Computed values

crystal; space group; case; theory; result; experiment
wurtzite ZnS; -; (0001) plane strained biaxially by +2%; PBEsol; "lattice parameter a 3.854 angstrom; lattice parameter c 6.126 angstrom; calculated density 4.106 g/cm^3; mean NN distance 2.329 angstrom; shortest Zn nearest-neighbour distance 2.329 angstrom; maximum distance from Zn to its first-shell neighbors 2.343 angstrom"; "unstrained ZnS (hexagonal, P63mc): a = 3.822, c = 6.259 Å; unstrained ZnS (wurtzite 2H, P63mc): density = 4.089 g/cm³ (X-ray density)"
BeTe; F-43m; -1% uniaxial strain along [111]; PBEsol; "lattice parameter a 5.595 angstrom; calculated density 5.180 g/cm^3; mean NN distance 2.414 angstrom; shortest Te nearest-neighbour distance 2.414 angstrom; maximum distance from Te to its first-shell neighbors 2.426 angstrom; average transverse strain 0.179 %"; "unstrained BeTe (F-43m): density = 5.09 g/cm³; unstrained BeTe (zincblende, F-43m): a = 5.59 Å"
ordered Sc0.25Ga0.25Al0.5N; P4mm; -; PBEsol; "lattice parameter a 2.998 angstrom; lattice parameter c 8.358 angstrom; calculated density 4.967 g/cm^3; mean NN distance 2.014 angstrom"; -
Cs2SiF6; Fm-3m; -; r²SCAN; "lattice parameter a 8.866 angstrom; calculated density 3.888 g/cm^3; mean NN distance 2.031 angstrom"; a = 8.89 Å
L12 YPt3; -; -; PBEsol; "lattice parameter a 4.062 angstrom; calculated density 16.70 g/cm^3; mean NN distance 2.872 angstrom; shortest Pt nearest-neighbour distance 2.872 angstrom; maximum distance from Pt to its first-shell neighbors 2.872 angstrom"; a = 4.075 Å (ordered Cu3Au type)
LaIrSi3; I4mm; -; PBEsol; "lattice parameter a 4.256 angstrom; lattice parameter c 9.817 angstrom; calculated density 7.757 g/cm^3; mean NN distance 2.526 angstrom"; a = 4.278, c = 9.83 Å (diffraction)
GaAlN2; P4/mmm; -1.2% biaxial strain in the (001) plane; PBEsol; "lattice parameter a 2.891 angstrom; lattice parameter c 4.186 angstrom; calculated density 5.920 g/cm^3; mean NN distance 2.044 angstrom; shortest Ga nearest-neighbour distance 2.044 angstrom; maximum distance from Ga to its first-shell neighbors 2.093 angstrom"; -
cristobalite-type BPO4; I-4; -; PBEsol; "lattice parameter a 4.377 angstrom; lattice parameter c 6.674 angstrom; calculated density 2.748 g/cm^3; mean NN distance 1.479 angstrom"; a = 4.332, c = 6.64 Å (high-cristobalite type, X-ray diffraction), density = 2.804 g/cm³ (tetragonal, X-ray density, grown by chemical transport)
ordered InP0.5As0.5; P-4m2; -; PBEsol; "lattice parameter a 4.228 angstrom; lattice parameter c 5.977 angstrom; calculated density 5.214 g/cm^3; mean NN distance 2.575 angstrom"; -
Ge2SiC; P-4m2; -3% biaxial strain in the (001) plane; r²SCAN; "lattice parameter a 3.463 angstrom; lattice parameter c 5.245 angstrom; calculated density 4.894 g/cm^3; mean NN distance 2.116 angstrom; shortest Ge nearest-neighbour distance 2.054 angstrom; maximum distance from Ge to its first-shell neighbors 2.302 angstrom"; -
zinc-blende BAs; -; -; PBEsol; "lattice parameter a 4.769 angstrom; calculated density 5.252 g/cm^3; mean NN distance 2.065 angstrom"; a = 4.772 Å (zincblende), density = 5.22 g/cm³ (zincblende, 300 K)
AuAg2In; P-6m2; -; PBEsol; "lattice parameter a 3.016 angstrom; lattice parameter c 9.231 angstrom; calculated density 12.05 g/cm^3; mean NN distance 2.870 angstrom"; -
InI; Cmcm; -; r²SCAN; "lattice parameter a 4.878 angstrom; cell parameter along the b axis 12.87 angstrom; lattice parameter c 4.812 angstrom; calculated density 5.314 g/cm^3; mean NN distance 3.222 angstrom"; a = 4.75, b = 12.76, c = 4.91 Å (diffraction, on the paper's own axes), density = 5.39 g/cm³ (orthorhombic, calculated from crystal structure)
rock-salt PbTe; -; P = 1 GPa; PBEsol; "lattice parameter a 6.397 angstrom; calculated density 8.495 g/cm^3; mean NN distance 3.198 angstrom; shortest Pb nearest-neighbour distance 3.198 angstrom; maximum distance from Pb to its first-shell neighbors 3.198 angstrom; volume change -2.103 %"; "PbTe (altaite, Fm-3m) at ambient pressure: density = 8.164 g/cm³ (293 K); PbTe (rock salt, Fm-3m) at ambient pressure: a = 6.429 Å (1.2 K, neutron powder diffraction)"
ordered Sn0.25Si0.75; P-4m2; (001) plane strained biaxially by -0.75%; r²SCAN; "lattice parameter a 4.002 angstrom; lattice parameter c 5.787 angstrom; calculated density 3.636 g/cm^3; mean NN distance 2.430 angstrom; shortest Si nearest-neighbour distance 2.388 angstrom; maximum distance from Si to its first-shell neighbors 2.556 angstrom"; -
Hf2NbCN2; I4mm; -; PBEsol; "lattice parameter a 3.171 angstrom; lattice parameter c 13.51 angstrom; calculated density 11.98 g/cm^3; mean NN distance 2.217 angstrom"; -
ordered Mg0.5Zn0.5O; I4_1/amd; -; r²SCAN; "lattice parameter a 4.227 angstrom; lattice parameter c 8.516 angstrom; calculated density 5.312 g/cm^3; mean NN distance 2.096 angstrom"; -
GaBP2; P-4m2; (001) plane strained biaxially by -1%; PBEsol; "lattice parameter a 3.436 angstrom; lattice parameter c 5.164 angstrom; calculated density 3.881 g/cm^3; mean NN distance 2.092 angstrom; shortest P nearest-neighbour distance 2.027 angstrom; maximum distance from P to its first-shell neighbors 2.284 angstrom"; -
MgGeN2; R3m; -; PBEsol; "lattice parameter a 3.200 angstrom; lattice parameter c 16.20 angstrom; calculated density 4.334 g/cm^3; mean NN distance 1.876 angstrom; shortest Ge nearest-neighbour distance 1.759 angstrom; maximum distance from Ge to its first-shell neighbors 1.994 angstrom"; MgGeN2 (Pna21): density = 4.41 g/cm³ (X-ray density, X-ray powder diffraction)
hcp Re; -; -; PBEsol; "lattice parameter a 2.751 angstrom; lattice parameter c 4.442 angstrom; calculated density 21.24 g/cm^3; mean NN distance 2.730 angstrom"; a = 2.76, c = 4.458 Å (hexagonal), density = 21.02 g/cm³ (hcp, 293 K)
HfMoN2; P-6m2; -; PBEsol; "lattice parameter a 2.976 angstrom; lattice parameter c 5.511 angstrom; calculated density 11.88 g/cm^3; mean NN distance 2.180 angstrom"; -
BeZnS2; P-4m2; -1.2% uniaxial strain along [001]; PBEsol; "lattice parameter a 3.600 angstrom; lattice parameter c 5.089 angstrom; calculated density 3.487 g/cm^3; mean NN distance 2.166 angstrom; shortest Zn nearest-neighbour distance 2.290 angstrom; maximum distance from Zn to its first-shell neighbors 2.290 angstrom"; -
RuRh; P-3m1; -; PBEsol; "lattice parameter a 2.692 angstrom; lattice parameter c 8.559 angstrom; calculated density 12.61 g/cm^3; mean NN distance 2.612 angstrom"; -
half-Heusler LiZnAs; F-43m; at 12 GPa; PBEsol; "lattice parameter a 5.613 angstrom; calculated density 5.531 g/cm^3; mean NN distance 2.430 angstrom; shortest Zn nearest-neighbour distance 2.430 angstrom; maximum distance from Zn to its first-shell neighbors 2.430 angstrom; volume change -13.36 %"; "LiZnAs (fluorite, F-43m) at ambient pressure: a = 5.924 Å; LiZnAs (zincblende, F-43m) at ambient pressure: density = 4.58 g/cm³"
α2-Ti3Al; -; P = 4.5 GPa; PBEsol; "lattice parameter a 5.614 angstrom; lattice parameter c 4.556 angstrom; calculated density 4.555 g/cm^3; mean NN distance 2.758 angstrom; shortest Ti nearest-neighbour distance 2.752 angstrom; maximum distance from Ti to its first-shell neighbors 2.863 angstrom"; "Ti3Al (DO19, P63/mmc) at ambient pressure: a = 5.77, c = 4.64 Å; Ti3Al (P63/mmc) at ambient pressure: density = 4.2 g/cm³"
B2 ScCd; Pm-3m; -; PBEsol; "lattice parameter a 3.486 angstrom; calculated density 6.171 g/cm^3; mean NN distance 3.019 angstrom; average distance from Cd to its 8 nearest neighbors 3.019 angstrom"; a = 3.513 Å (CsCl type, 298 K)
ordered Sc0.25In0.5Al0.25N; Cmmm; -; PBEsol; "lattice parameter a 6.331 angstrom; cell parameter along the b axis 8.948 angstrom; lattice parameter c 3.182 angstrom; calculated density 6.588 g/cm^3; mean NN distance 2.183 angstrom"; -
wurtzite BP; P63mc; at 4 GPa; PBEsol; "lattice parameter a 3.155 angstrom; lattice parameter c 5.236 angstrom; calculated density 3.073 g/cm^3; mean NN distance 1.938 angstrom; shortest P nearest-neighbour distance 1.938 angstrom; maximum distance from P to its first-shell neighbors 1.958 angstrom"; BP (cubic, F-43m) at ambient pressure: density = 2.97 g/cm³
SiO2; Cc; P = 3 GPa; r²SCAN; "lattice parameter a 4.966 angstrom; cell parameter along the b axis 8.163 angstrom; lattice parameter c 7.955 angstrom; calculated density 2.482 g/cm^3; mean NN distance 1.603 angstrom; shortest O nearest-neighbour distance 1.596 angstrom"; "SiO2 (Cc): a = 18.49, b = 4.991 Å (single crystal, single-crystal X-ray diffraction, on the paper's own axes); SiO2 (tridymite, Cc) at ambient pressure: density = 2.3 g/cm³"
IrAl3; P6_3/mmc; (0001) plane strained biaxially by -3%; r²SCAN; "lattice parameter a 4.142 angstrom; lattice parameter c 7.818 angstrom; calculated density 7.811 g/cm^3; mean NN distance 2.485 angstrom; shortest Al nearest-neighbour distance 2.391 angstrom; maximum distance from Al to its first-shell neighbors 2.736 angstrom"; unstrained IrAl3 (Na3As type, P63/mmc): c = 7.756 Å
TaNbC2; P4/mmm; -; PBEsol; "lattice parameter a 3.147 angstrom; lattice parameter c 4.433 angstrom; calculated density 11.27 g/cm^3; mean NN distance 2.216 angstrom"; -
LaCuO2; C2/m; -; r²SCAN; "lattice parameter a 6.661 angstrom; cell parameter along the b axis 3.845 angstrom; lattice parameter c 6.068 angstrom; calculated density 5.383 g/cm^3; mean NN distance 1.964 angstrom; average distance from La to its 6 nearest neighbors 2.443 angstrom"; -